Calculated properties

Within r²SCAN+rVV10, Fr2Na3Cl5 in Immm is found to have a calculated band gap of 4.69 eV. Within hybrid DFT (HSE06), AgMnO3 in P-1 is found to have a calculated band gap of 0.85 eV. Li3CuP3 in C2/m was studied in hybrid DFT (HSE06), where its calculated band gap equals 0.00 eV. LiAcPd2Ge in I-4m2 was studied in hybrid DFT (HSE06), where its calculated band gap equals 0.00 eV. Within hybrid DFT (HSE06), CsIn2AcBr6 in R3 is found to have a calculated band gap of 3.86 eV. Rb7H5S in Cmcm was studied in hybrid DFT (HSE06), where its calculated band gap equals 3.40 eV. Na3NpPu3S8 in R-3m was studied in hybrid DFT (HSE06), where its calculated band gap equals 2.00 eV. K2RuCl2F4 in C2/m was studied in hybrid DFT (HSE06), where its calculated band gap equals 2.27 eV. Within hybrid DFT (HSE06), Na2CuScF7 in Pnma is found to have a calculated band gap of 4.71 eV. Within hybrid DFT (HSE06), MgMn2(BO3)2 in R-3 is found to have a calculated band gap of 4.90 eV. Within DFT (r2SCAN), Sr2Pt3AlGe4 in P-4m2 is found to have a calculated band gap of 0.00 eV. CsFeVSe3 in P21/m was studied in hybrid DFT (HSE06), where its calculated band gap equals 0.76 eV. Measurements on TaTe2 (C2/m) find a band gap of 0 eV (metallic, no gap). TaTe2 in Fmm2 was studied in r²SCAN+rVV10, where its calculated band gap equals 0.00 eV. BaPd2O4 in I4_1/a was studied in hybrid DFT (HSE06), where its calculated band gap equals 0.51 eV. C6H5NS4 in P2_1/c was studied in hybrid DFT (HSE06), where its calculated band gap equals 2.97 eV. Y4GeSe3 in Cmmm was studied in hybrid DFT (HSE06), where its calculated band gap equals 0.00 eV.